{"formula": "Pb3Mg2S3Se2", "sg": "R-3m", "xc": "optB88-vdW", "atomic volume [Å³/atom]": 24.3}
{"formula": "CsRb5Au2Br4", "sg": "C2/m", "case": "-1.5% biaxial strain in the (001) plane", "xc": "GW (G0W0@r2SCAN)", "theoretical band-gap energy [eV]": 5.51}
{"formula": "AuY2O2", "sg": "I4/mmm", "xc": "HSE", "remark": "doubtful: it includes the strain energy of another functional's geometry", "formation energy [eV atom⁻¹]": -2.74}
{"formula": "SnC6Si", "sg": "P3m1", "xc": "GFN1-xTB (tight binding)", "remark": "without LO-TO splitting", "maximum zone-center phonon frequency (no LO-TO splitting) [cm^-1]": 1174}
{"formula": "Ti3S4Se2", "sg": "P3m1", "xc": "r2SCAN+rVV10", "lowest zone-center optical phonon frequency (negative if imaginary) [cm^-1]": 27.06}
{"formula": "Al2SSe2", "sg": "Imm2", "xc": "SCAN+rVV10", "atomic volume [Å³/atom]": 23.8}
{"formula": "Cs2ScGaTe4", "sg": "C2", "xc": "r²SCAN", "avg. NN distance at the Ga site (4 neighbors) [angstrom]": 2.647}
{"formula": "AgYS2", "sg": "C2", "xc": "rVV10", "remark": "doubtful: it includes the strain energy of another functional's geometry", "formation energy [eV atom⁻¹]": -1.45}
{"formula": "ZnTe", "sg": "R3m", "xc": "vdW-DF3-opt2", "theoretical band-gap energy [eV]": 1.23, "experiment": "ZnTe (zincblende, F-43m): band gap 2.28 eV (300 K)"}
{"formula": "ZnCuSr2O4", "sg": "P4/mmm", "case": "biaxially strained by +1% in the (001) plane", "xc": "GGA-PBEsol", "atomic volume [Å³/atom]": 15.8}
{"formula": "anti-NiAs-type NbN", "case": "[0001] axis strained uniaxially by -0.8%", "xc": "HSE", "theoretical band-gap energy [eV]": 0.00, "experiment": "unstrained NbN (Fm-3m): band gap 0 eV (a metal, no gap)"}
{"formula": "SnIn2Te3S2", "sg": "P1", "xc": "r²SCAN", "atomic volume [Å³/atom]": 37.3}